[r2SCAN+rVV10//rev-vdW-DF2] gaseous HfCl4 in the saturated vapor over solid HfCl4, chain structure, space group P2/c, 2 formula units per primitive cell (remark: the same calculation in rev-vdW-DF2 missed its lab check on differences between like compounds; melting and decomposition are ignored): mole fraction (at the temperature where the vapor pressure is 1 Torr) = 1
[r2SCAN ΔSCF] amorphous Al2O3 between Mo(110) electrodes, Mo atom (bonded to 1 O at 2.41 Å and 10 Mo at 2.60 to 3.25 Å; in the electrode's outer plane) in a stack (remark: atoms' shifts narrowly missed their lab check; one small model of the interface; the stack has a lower, rebuilt form): core-level Mo 3d5/2 binding energy (from the Fermi level, calibrated to one measured line) = 228.04 eV, core-level Mo 3d binding-energy shift (relative to the mean line inside the electrode) = -0.03 eV
[scalar-relativistic LDA] an isolated pair of neutral Tc and Tl atoms, lowest electronic state found, relative to the separate atoms (remark: not checked against measurements; lacks spin-orbit coupling, which matters here): interaction energy (1.1 Å apart) = 179.7 eV, interaction energy (1.2 Å apart) = 117.3 eV, interaction energy (1.3 Å apart) = 77.01 eV, interaction energy (1.4 Å apart) = 50.59 eV, interaction energy (1.5 Å apart) = 33.16 eV, interaction energy (1.6 Å apart) = 21.28 eV
[rev-vdW-DF2] adlayer of CN on the Al-terminated (110) surface of Al3Ta, 1.4 nm² cell (remark: the surface itself rearranges; lies above a mixture of thinner and denser layers in rev-vdW-DF2): work function (2.9 per nm²) = 4.51 eV
[r2SCAN+rVV10] free-standing (001) slab of polar orthorhombic (Pca21) ZrO2 with 12 cation layers, polar axis c, with 2 H2O taken up on each face and 1 × (H⁺ taken off on the positive face and H⁺ added on the negative face) per 27 Å² cell (remark: not checked against measurements): mean bond length of O bound to 3 cations (at the polarization's negative face) = 2.11 Å, mean Bader charge of O bound to 3 cations (at the polarization's negative face) = -1.32 e, mean bond length of O bound to 4 cations (at the polarization's negative face) = 2.20 Å, mean Bader charge of O bound to 4 cations (at the polarization's negative face) = -1.35 e, mean bond length of OH bound to 1 cation (at the polarization's negative face) = 2.16 Å, mean Bader charge of OH bound to 1 cation (at the polarization's negative face) = -0.70 e
[r2SCAN+rVV10] Mg/O co-substituted wurtzite Al0.67Sc0.33N (8.33% of cation sites Mg, 8.33% of anion sites O), stress-free, one quasi-random Al28Sc16Mg4N44O4 cell: density = 3.359 g/cm³, effective polar phonon frequency (perpendicular to c) = 603 cm-1, effective polar phonon frequency (along c) = 444 cm-1
[LDA on r2SCAN+rVV10 geometries] Hf-site La at the (011) head-to-tail 90° domain boundary in ferroelectric Pca21 HfO2, a twin that exchanges b and c, by the operation (a,c,b), charge -1, defect at (0, 0, 0) of the non-polar parent's cell, one defect per 74 Å² of wall, wall moving with oxygen staying in its cation tetrahedron (remark: not checked against measurements; the periodic cell distorts the wall's potential step; the wall slides freely from some places; uncorrected for its images' field, which can attract the wall): highest overall climb for the wall to pass the defect (easier direction) = 0.323 eV, highest overall climb for the wall to pass the defect (harder direction) = 0.507 eV
[ωB97M-V//ωB97X-D3(BJ)] gas-phase dissociative electron attachment e⁻ + Ge(OEt)4 → Ge(OEt)3⁻ + OEt (remark: not checked against measurements; a structure keeps a stray imaginary mode): thermochemical threshold energy at 0 K = 1.18 eV
[r2SCAN ΔSCF on r2SCAN+rVV10 geometries] hydroxylated monoclinic HfO2(-111) surface (2.3 terminal OH/nm², 2.3 bridging OH/nm²), surface Hf atom (bonded to 6 O and H; 1.6 Å below the adsorbate-free surface's top heavy atom; one of 2 alike) beside intact adsorbed SiH3(NiPr2), coverage 0.76 per nm² (remark: its lab check passed, but had no case like this; less sure for a transition metal in a compound): core-level Hf 4f7/2 binding-energy shift (relative to the substrate's own line) = 0.05 eV, initial-state part of the Hf 4f7/2 shift (relative to the substrate's own line) = 0.04 eV, final-state (screening) part of the Hf 4f7/2 shift (relative to the substrate's own line) = 0.01 eV
[DFT (LDA)] antipolar orthorhombic (Pbca) Hf0.5Zr0.5O2 with La on 6.25% of the cation sites and compensating vacancies on 1.56% of the O sites, clamped to the polar phase's (001) plane at -2% biaxial strain, in its own lowest orientation, one quasi-random Hf15Zr15La2O63 cell (remark: not checked against measurements): shortest edge of the pseudocubic cell = 4.922 Å, middle edge of the pseudocubic cell = 5.121 Å, longest edge of the pseudocubic cell = 5.231 Å
[r2SCAN-D4//ωB97X-D3(BJ)] gas-phase dissociative ionization e⁻ + Ge(OMe)3 → Ge(OMe)2⁺ (rearranged) + OCH3 + 2 e⁻ (remark: not checked against measurements): thermochemical threshold energy at 0 K = 10.33 eV
[HISS] a regular In-O bond near the interface of amorphous SiO2 on amorphous InGaZnO4 (model 2), 0.2 Å into the amorphous SiO2 from interface 2, total charge 0, reaction: In-O + H2O → In-OH + H-O (remark: one path at one site in one model; the bonds that change differ from those named; the reactants have a lower arrangement; not checked against measurements): energy of the initial state relative to the neutral site alone and H2O in the gas = 0.20 eV
[DFT (r2SCAN)] Zr2Ir (space group I4/mcm) (remark: the lattice has imaginary phonons at 295 K in one or more functionals): lattice constant a = 6.506 Å, lattice constant c = 5.772 Å [expt.: a = 6.51 Å (polycrystal, powder X-ray diffraction)]
[RPBE on rescaled r2SCAN geometries] CoSi (space group P213), free-standing 0.43 nm diameter [100] nanowire, 6 atoms per repeat, as Co3Si3 (remark: this method missed its lab check on elements' work functions; partly reconstructed from the ideal cut): work function = 4.51 eV
[PBEsol ΔSCF on r2SCAN+rVV10 geometries] bare MgO(100), Al atom (bonded to 3 C, and to O of the surface) of intact adsorbed AlMe3, coverage 0.71 per nm² (remark: its lab check passed, but had no case like this; its calibration, in a metal, may not carry over): core-level Al 2p3/2 binding energy (from the vacuum level of the adsorbate-free surface, calibrated to one measured line) = 76.81 eV
[HSE06 on r2SCAN geometries] amorphous indium zinc oxide with an atomic In:Zn ratio of 1:1, O atom (bonded to 4 In; 3.99 Å from the defect) at interstitial H (charge -1; as a hydroxyl; nearest metals In at 2.3 Å, In at 2.7 Å, Zn at 2.8 Å, In at 2.8 Å and Zn at 3.0 Å) (remark: such values missed their lab check; a learned potential made the glass; it may ionize in a larger cell; metals trap two of the electrons, and in HSE06 such forms are almost never as stable as charge +1; includes a lasting rearrangement of the glass): quadrupole coupling C_Q of ¹⁷O = 2.88 MHz
[DFT (LDA)] tetragonal (P42/nmc) ZrO2 with Sr on 3.12% of the cation sites and compensating vacancies on 1.56% of the O sites, clamped to the polar phase's (111) plane at +1% biaxial strain, in its own lowest orientation, one quasi-random Zr31SrO63 cell (remark: not checked against measurements): mean optical permittivity = 5.49
[hybrid DFT (HSE06)] interstitial H near the interface of Si3N4 with Al0.25Ga0.75N of either polarity, 1.2 Å into the Al0.25Ga0.75N from interface 1, the metal face, (0001), of Al0.25Ga0.75N against Si3N4, bonded to 1 N at charge +1, bonded to 2 Al + 1 Ga at charge -1 (remark: one site in one model; a metastable level; the H stays a proton, with its electrons on the stack's own atoms; this method missed its lab check): transition level above valence band of Al0.25Ga0.75N (+1/0) = 3.69 eV, transition level below conduction band of Al0.25Ga0.75N (+1/0) = 0.03 eV, transition level above valence band of amorphous Si3N4 (+1/0) = 2.94 eV, transition level below conduction band of amorphous Si3N4 (+1/0) = 1.50 eV
[RPBE] h-boron nitride, H–vacancy defect pair (H_i–V_B), at the measured lattice, charge 0, Cs symmetry, local vibrational mode: the only one, mainly a stretch of N-H: harmonic wavenumber = 3279 cm-1
[HSE06-D3//r2SCAN+rVV10] TaF5(ads) on freestanding ML-MoS2, coverage 0.72 per nm², intact (remark: not checked against measurements; counts from the monomer, though the vapour can be largely dimers): adsorption energy (negative if bound) = -0.68 eV
[r2SCAN + T-matrix and Boltzmann transport] wurtzite ZnO (space group P63mc), S on O's site, neutral, 1e20 defects/cm³ (remark: this method missed its lab check; the longest shear waves are probably too slow): mean phonon-defect scattering rate from the force-constant change alone (0.5 THz) = 0.0098 ns⁻¹, mean phonon-defect scattering rate from the force-constant change alone (1 THz) = 0.13 ns⁻¹
[DFT (r2SCAN)] low-density amorphous InGaZnO4 (4.75 g/cm³), O atom (bonded to 4 Zn; 2.64 Å from the defect) at an O vacancy holding one H (charge -1; as H on metal; the missing O was bonded to 2 In and 1 Zn; nearest metals In at 2.1 Å, In at 2.1 Å, Zn at 2.2 Å, Zn at 2.7 Å and Zn at 3.6 Å) (remark: such values missed their lab check; a learned potential made the glass; metals trap two of the electrons, and in HSE06 such forms are almost never as stable as charge +1): quadrupole coupling C_Q of ¹⁷O = -2.93 MHz, field-gradient asymmetry η = 0.49
[PBEsol ΔSCF on r2SCAN geometries] ordered Hf0.5Zr0.5O2 (space group Pc), N–C defect pair (NO–CO), polar orthorhombic phase, Hf and Zr in alternate (001) planes, charge +1, on the O site with 2 Hf at 2.12 to 2.24 Å and 2 Zr at 2.15 to 2.26 Å and the O site with 2 Hf at 2.13 to 2.25 Å and 2 Zr at 2.13 to 2.26 Å, atom: Zr with 5 O at 2.04 to 2.28 Å, 1 N at 2.17 Å and 1 C at 2.20 Å, 2.2 Å from the defect (remark: such values missed their lab check, which had only other elements; less sure, as charge may have moved towards the hole): core-level Zr 3d binding-energy shift (relative to the perfect crystal) = -1.06 eV
[transition-state theory on rev-vdW-DF2//r2SCAN+rVV10] bare (111) face of copper, reaction SiH3(NiPr2) → C6H16NSi* + H* (by C-H scission; SiH3(NiPr2) = (diisopropylamino)silane), 0.88 nm² cell, gas at 10 Pa (remark: this method missed its lab check on sticking probabilities; with estimated vibrations): log10 of the rate constant of the reaction from the adsorbed state in s⁻¹ (250 °C) = 3.5
[ωB97M-V/C-PCM//B3LYP-D4] the aqueous reaction HF + H14Si9 (SMILES [SiH2]1[SiH]2[SiH2][SiH]3[SiH2][SiH]1[SiH2][SiH]3[SiH2]2) → H15FSi9 (SMILES F[SiH]1[SiH2][SiH]2[SiH2][SiH2][SiH2][SiH]([SiH2]1)[SiH2]2), undissociated molecules at 1 mol/L in pure water, no explicit solvent (remark: checked against only a few measurements): Gibbs energy of reaction at 25 °C = -71.8 kJ/mol
[r2SCAN+rVV10] HfSiO4 (amorphous), reaction Si-O + H2O → Si-OH + H-O of one molecule with one Si-O bond, at one 1.61 Å bond picked as typical, with the attacked Si bonded to 4 O, and the leaving O to 1 Si and 2 Hf at angles of 96° and 159° to the bond (remark: barely checked against measurements; a learned potential made the glass; other bonds change too; probably about 0.2 eV too low, to judge by coupled cluster on molecules; the search is unsure in glasses with a metal; the attacked bond doesn't fully break): transition-state energy (relative to the free gas and the empty glass) = 1.14 eV
[rev-vdW-DF2] hydroxyl-covered (0001) face of alpha-Al2O3 with 15.3 bridged OH groups/nm², band of the bend of OH bonded to two Al (mixed with the bend of OH bonded to two Al and Mo; the 2nd highest in wavenumber of 4 such; 2 modes per cell) at the reacting site after the step O-H* + MoOCl4 → O-MoOCl3* + HCl, 1.4 nm² cell (remark: such values missed their lab check in r2SCAN+rVV10; the product may have lower forms): harmonic wavenumber (intensity-weighted mean) = 915 cm-1
[HSE06 on r2SCAN geometries] amorphous indium gallium oxide with an atomic In:Ga ratio of 2:1, O atom (bonded to 3 In; 3.02 Å from the defect) at interstitial H (charge -1; as H on metal; nearest metals In at 1.9 Å, Ga at 2.4 Å, In at 2.6 Å, Ga at 2.9 Å and In at 3.0 Å) (remark: such values missed their lab check; a learned potential made the glass; usually not the lowest form at this charge): quadrupole coupling C_Q of ¹⁷O = -2.48 MHz
[r2SCAN with spin–orbit coupling] LuAl (space group Pbcm), r2SCAN structure, axes c < a < b: ballistic conductance per area (across the (111) plane) = 0.330 ×10¹⁵ S/m²
[transition-state theory on HSE06-D3(BJ)//r2SCAN+rVV10 with a ωB97M-V cluster correction] (101)-oriented SiO2 in the alpha-cristobalite phase with 4.9 surface F atoms per nm², etch step (*O)3SiF + H2O(g) → (*O)2SiF(OH) + *OH (H2O breaking the Si-O back bond), 1.63 nm² cell (remark: r2SCAN+rVV10 missed its lab check on barriers): log10 of the rate of crossing the barrier in s⁻¹ (from the gas at 1 Torr, per free site, 25 °C) = -15.6, log10 of the rate of crossing the barrier in s⁻¹ (from the gas at 1 Torr, per free site, 250 °C) = -8.0, log10 of the rate of crossing the barrier in s⁻¹ (from the gas at 1 Torr, per free site, 600 °C) = -3.8, log10 of the rate constant of crossing the barrier in s⁻¹ (from the adsorbed state, 25 °C) = -10.2, log10 of the rate constant of crossing the barrier in s⁻¹ (from the adsorbed state, 250 °C) = -1.0
[LC-ωPBE-D3(BJ)/SMD//B3LYP-D4] OH⁻-mediated Si–N bond breaking in the Si(NH2)3-NH2 cluster model of silicon nitride in water, 3 further explicit waters, etchant at 1 mol/L, associative path (remark: this method missed its lab check; the change with temperature is unreliable; ωB97M-V's Si-N barriers are far below those from measured etch rates): log10 of the Eyring rate per bond in s⁻¹ (80 °C, 1 mol/L of etchant) = -0.2
[DFT (r2SCAN)] wurtzite GaN with Zn on 12.5% of the cation sites and Hf on 12.5% of the cation sites, stress-free, one quasi-random Ga36Zn6Hf6N48 cell (remark: not checked against measurements): electromechanical coupling kt² = 5.1 %